Calculated properties

Mg2CdZn2S5 (Cmc21) by DFT (r2SCAN) => modulus of rigidity 24 GPa, E-modulus 65 GPa
Sc4GaS3 (R-3m), spin-orbit: if heavy by anisotropic Eliashberg theory in r2SCAN => anisotropic Eliashberg Tc with the r2SCAN functional (incl. SOC correction, if any) 2.0 K
KScW2O8 (P-3m1), (0001) surface by r2SCAN+rVV10 => γ_surf 0.36 J m-2
Mn₅O₈ (#12) by PBEsol, at 300 K with vibrations => vibrationally corrected PBEsol equilibrium volume at 300 K 10.04 Å³ per atom [observed: volume 10.42 Å³/atom (diffraction)]
Pb₃TiO₅ (#59) by DFT (r2SCAN) (remark: without LO-TO splitting) => highest-frequency Γ mode without LO–TO splitting 799 cm^-1
K₄ReO₅ (#79), (100) face by DFT (r2SCAN) => WF 2.04 eV
MnP-type PdGe (#62) by DFT (r2SCAN) => λep⟨(ħω)²⟩ in r²SCAN, including any correction for spin–orbit coupling 75 meV², electron-phonon-coupling-weighted log-average phonon energy 13.1 meV
Zn₂Ni₁₁O₁₃ (#71) by r2SCAN+U => maximum local magnetic moment 1.67 Bohr magnetons, saturation magnetic polarisation Js 0.00 T, energy of the lowest non-ferromagnetic order relative to the ferromagnetic state -95 meV per magnetic atom
La₂SnSe (#141) by DFT (r2SCAN) => magnetic moment 0.00 Bohr magnetons per atom
Ta₅B₆ (#65) by r2SCAN+rVV10 => average volume per atom 10.6 Å³ per atom [observed: volume 10.61 Å³/atom (diffraction)]
Sn₂O₃ (#14) by HSEsol => heat of formation -1.58 eV/atom
Hg2SeS (I-42d) by DFT (r2SCAN) => magnetic moment 0.00 Bohr magnetons per atom
Al₄SnSb₂Se (#121) by r2SCAN+rVV10 => magnetic moment 0.00 Bohr magnetons per atom
CdBeS2 (Pna21) by BSE on r2SCAN => Be K-edge linear dichroism 1.60 Mb, BSE depth of the lowest-energy Be K-edge XAS peak below the CBM 0.0 eV
WAs₂ (#12), (101̄) face by DFT (r2SCAN) => WF 5.09 eV
CaB₂C₆ (#42) by hybrid DFT (HSE06) => average volume per atom 11.4 Å³ per atom
Cd₄Te₃S (#160) by hybrid DFT (HSE06) => heat of formation -0.60 eV/atom
Mn3Ru (Fm-3m), (331) surface by DFT (r2SCAN) => WF 4.19 eV
A15 Mo₃Sn by DFT (PBEsol) => heat of formation 0.02 eV/atom
CdRuO₄ (#13) by DFT (r2SCAN) (remark: without scattering by spins) => a-axis lattice thermal conductivity at 300 K (r2SCAN, phonon BTE) 1.93 W m⁻¹ K⁻¹, κ_lat,b (300 K, BTE, r2SCAN) 1.22 W m⁻¹ K⁻¹, lattice thermal conductivity along the c axis at 300 K (BTE, r2SCAN) 3.95 W m⁻¹ K⁻¹, average lattice thermal conductivity κL at 300 K without isotope scattering (Boltzmann transport equation, r2SCAN) 2.38 W m⁻¹ K⁻¹, r2SCAN Boltzmann-transport lattice thermal conductivity κl along the best-conducting direction at 300 K 3.95 W m⁻¹ K⁻¹
InAlN₂ (#33) by hybrid DFT (HSE06) => computed energy gap 2.82 eV [observed: Al0.5In0.5N (alloy, wurtzite, P63mc): optical gap 2.56 eV (film, sputtered on sapphire, degenerate n-type 10^20-10^21 cm-3, Burstein-Moss shifted)]
YPSe4 (P-1) by hybrid DFT (HSE06) => computed energy gap 1.78 eV
huanzalaite (MgWO₄), (010) face by r2SCAN+rVV10 => γ_surf 0.85 J m-2
HgCdTeSe (#160) by HSE06+D3 => computed energy gap 0.48 eV
Mn₃PaO₆ (#1) by hybrid DFT (HSE06) => computed energy gap 2.40 eV
BaRh₂Ga₃ (#63), (010) face by DFT (r2SCAN) => γ_surf 1.04 J m-2
KCuZrS3 (Cmcm) by r2SCAN+rVV10 => heat of formation -1.50 eV/atom
beta-NaFeO2-type LiGaSe₂ by at 0 K, r2SCAN => maximum clamped Pockels coefficient r^S 2.39 pm/V, largest clamped electro-optic figure of merit n³r/ε with ε along the field 3.63 pm/V, n³r^S in the optimum orientation 29.7 pm/V
Pt₄Au₅ (#139), (001) face by r2SCAN+rVV10 => γ_surf 1.35 J m-2
NaZnGe (#44) by DFT (r2SCAN) => bulk resistivity at room temperature 100.0 uOhm cm
Li₂CdGeO₄ (#31) by DFT (r2SCAN) (remark: without LO-TO splitting) => highest-frequency Γ mode without LO–TO splitting 773 cm^-1
MgHf₄N₅ (#87) by DFT (r2SCAN) => average volume per atom 11.3 Å³ per atom